Experiment gives Na2Ca2C3O9 (Amm2) an optical gap of 6.05 eV (powder, UV cutoff edge in diffuse reflectance). Na2Ca2C3O9 (Amm2) was studied in DFT (r2SCAN), where its computed largest energy gap near the Fermi level equals 5.444 eV and its computed HOMO-LUMO gap equals 5.444 eV. When undoped RuAsP (phase not stated) is measured, the band gap is 0.8 eV. Sb substituting for As in RuAsP (P2/m) (1 in 8) was studied in B3LYP (remark: doubtful: the k-points may have missed a band edge, or a crossing of bands), where its computed largest energy gap near the Fermi level equals 1.073 eV and its computed HOMO-LUMO gap equals 1.073 eV.